[GGA-PBE] Pb2BiTaO6 (No. 38): hole effective mass mh* harmonically averaged over directions = 0.586 m_0
[PET-OMat-S (machine-learned potential)] K2NiF4-type Rb2MnF4, under biaxial strain of +0.75% in the (001) plane: volume = 19 Å³/atom
[rev-vdW-DF2] SnGeS2 (No. 36): volume = 23 Å³/atom
[PET-OMat-S (machine-learned potential)] C54 TiSi2, (001) biaxial strain, ε∥ = +2%, ε⊥ = 0: strain energy Es = 10.05 meV per atom, mean in-plane stress (negative in compression) = 5.478 GPa
[GGA-PBEsol] Zn3PSb (No. 25), under biaxial strain of -2.4% in the (001) plane: mean in-plane stress (negative in compression) = -2.508 GPa
[PBE+D3(BJ)] trigonal Te (No. 152), under biaxial strain of +1.5% in the (0001) plane: a = 4.380 Å, lattice parameter c = 5.899 Å, ρ = 6.487 g cm⁻³, mean nearest-neighbour distance = 2.909 Å, shortest bond length from Te to its first coordination sphere = 2.909 Å, longest Te bond length in the first coordination shell = 2.909 Å; vs lab value: unstrained Te (hexagonal (trigonal symmetry), P3121): density 6.24 g/cm³ (298 K); unstrained Te (hexagonal A8, P3121): a = 4.457, c = 5.926 Å
[HSE06@PBE] Ge4S2SeTe (No. 6), under biaxial strain of +1% in the (001) plane: calculated band gap = 1.2 eV
[GGA-PBE] Tl3BiF6 (Fm-3m), at 2 GPa: hole effective mass mh* harmonically averaged over directions = 0.363 m_0
[GGA-PBEsol] LaSi2NbO8 (I-4m2) (remark: doubtful): hole effective mass mh* harmonically averaged over directions = 1.318 m_0
[PBEsol+D3(BJ)] clinopyroxene MgGeO3 (C2/c), at 3 GPa: volume = 11 Å³/atom; vs lab value: MgGeO3 (C2/c) at ambient pressure: volume 10.88 Å³/atom (293 K, diffraction)
[GGA-PBEsol] beta-quartz GeO2, pressure: 8 GPa (remark: doubtful): a = 5.115 Å, lattice parameter c = 5.973 Å, mean nearest-neighbour distance = 1.715 Å, shortest bond length from O to its first coordination sphere = 1.715 Å, longest O bond length in the first coordination shell = 1.715 Å
[PBE+D3(BJ)] TaWMo2Se8 (No. 187), under biaxial strain of -1.5% in the (11-20) plane: average DOS within approximately ±0.4 eV of the Fermi level = 0.205 states/eV per atom, strain energy Es = 3.963 meV per atom, mean in-plane stress (negative in compression) = -2.057 GPa
[PET-OMAD-S (machine-learned potential)] TaNbS5 (No. 107), pressure: 3 GPa: volume = 31 Å³/atom
[LDA] BaPbZr2O6 (No. 123), (001) biaxial strain, ε∥ = +1%, ε⊥ = 0 (remark: doubtful): hole effective mass mh* harmonically averaged over directions = 1.450 m_0
[GGA-PBE] open-framework Si (Si24) (Cmcm), -1.2% uniaxial strain along [010]: longest Si bond length in the first coordination shell = 2.390 Å, strain averaged over the two transverse directions = 0.260 %
[LDA] CdZnSSe (No. 160): softest optical mode frequency at q = 0 (negative if unstable) = 48.21 1/cm
[GGA-PBE] NiRhAl2 (P4/mmm), at 12 GPa: calculated band gap = 0.0 eV
[GGA-PBEsol] AgCuAl2S4 (No. 82): electron effective mass m* = 0.20 m_0
[GGA-PBE] Cs3Cl2I (No. 187): hole effective mass mh* harmonically averaged over directions = 2.250 m_0
[PBE+D4] K2Br3 (No. 167): calculated band gap = 0.0 eV
[PET-OMat-S+D3(BJ) (machine-learned potential)] OsSe2 (No. 58): K0 = 159 GPa
[optB86b-vdW] Th3Au4 (No. 148): average DOS within approximately ±0.4 eV of the Fermi level = 0.985 states/eV per atom
[GGA-PBEsol] Pb4SSe3 (No. 166), +2% [11-20] uniaxial strain: lattice parameter c = 41.58 Å, ρ = 8.169 g cm⁻³, mean nearest-neighbour distance = 3.011 Å, shortest bond length from S to its first coordination sphere = 2.960 Å, longest S bond length in the first coordination shell = 2.985 Å, strain averaged over the two transverse directions = -0.648 %
[PBE+U] Li4TiFe3O8 (C2/m): enthalpy of formation = -2.3 eV atom⁻¹
[PW91] AgZnF3 (No. 63), pressure: 16 GPa: volume = 11 Å³/atom; vs lab value: AgZnF3 (Pm-3m) at ambient pressure: volume 11.77 Å³/atom (diffraction)
[r²SCAN] tetragonal MoB: a = 3.119 Å, lattice parameter c = 16.98 Å, ρ = 8.587 g cm⁻³, mean nearest-neighbour distance = 2.092 Å, shortest bond length from B to its first coordination sphere = 1.867 Å, longest B bond length in the first coordination shell = 1.867 Å; vs lab value: a = 3.11, c = 16.95 Å (tetragonal), density 8.65 g/cm³ (α)
[GGA-PBEsol] GeSi3 (Fmm2), -1% uniaxial strain along [001]: volume = 22 Å³/atom
[PET-OMAD-S (machine-learned potential)] Co3NiSi8 (No. 47), (001) biaxial strain, ε∥ = +3%, ε⊥ = 0: strain energy Es = 26.56 meV per atom, mean in-plane stress (negative in compression) = 10.02 GPa
[GLLB-SC] Cs2SrV4O12 (P4/mmm), at 6 GPa: calculated band gap = 4.4 eV
[MACE-MPA-0 (machine-learned potential)] Fe4Ni (No. 69): K0 = 194 GPa; vs lab value: Fe0.8Ni0.2 (alloy, ε (hcp), P63/mmc): bulk modulus 171.8 GPa (high-pressure phase, extrapolated to zero pressure, diamond-anvil XRD)
[GGA-PBE] Eu2AgCuSb2 (No. 187): largest single-site spin moment (m_max) = 7.016 Bohr magnetons
[LAK] ZrTi2Pb2Sn2 (No. 69) (remark: doubtful: it includes the strain energy of another functional's geometry): enthalpy of formation = 0.2 eV atom⁻¹